Within PBEsol, ordered ZnS0.75Te0.25 (space group Cm, no. 8) is found to have a volume of 21 Å³ per atom. Within SevenNet-0 (machine-learned potential), ordered Zr0.5Hf0.5O2 (space group P-4m2, no. 115) is found to have a volume of 11 Å³ per atom. Al1 Ga2 In2 Sb5 (space group Imm2, no. 44) was studied in PBE+D3(BJ), where its volume equals 32 Å³ per atom. Within PET-OMat-S (machine-learned potential), Co1 Ru1 Si2 (space group P21, no. 4) (-3% biaxial strain in the (001) plane) is found to have a volume of 12 Å³ per atom. HfZr2NbO8 (space group Pmm2) (+2% biaxial strain in the (001) plane) was studied in PBEsol, where its volume equals 11 Å³ per atom. Within PBE, B2 ruthenium aluminide (at 5 GPa) is found to have a volume of 13 Å³ per atom. Experiment gives RuAl (Pm-3m) at ambient pressure a volume of 13.39 Å³/atom (diffraction). Bi2TiAlO6 (space group P4/mmm) (at 3 GPa) was studied in r²SCAN, where its volume equals 11 Å³ per atom. rock-salt strontia (space group Fm-3m, no. 225) was studied in PBE, where its volume equals 18 Å³ per atom. Experimentally, it has a volume of 17.18 Å³/atom (diffraction). Within PBEsol, NbTi3Si4 (space group Pmmm) is found to have a volume of 14 Å³ per atom. Within PBEsol, Al2 Cu1 Ni1 (space group Imm2, no. 44) (+1% uniaxial strain along [001]) is found to have a volume of 13 Å³ per atom. bismuth-IV was studied in PBEsol, where its volume equals 31 Å³ per atom. In experiments on Bi (R-3m), the volume is 35.07 Å³/atom (78 K, diffraction). Within rev-vdW-DF2, Al2 Ge2 Te5 (space group P-3m1, no. 164) (at 1 GPa) is found to have a volume of 26 Å³ per atom.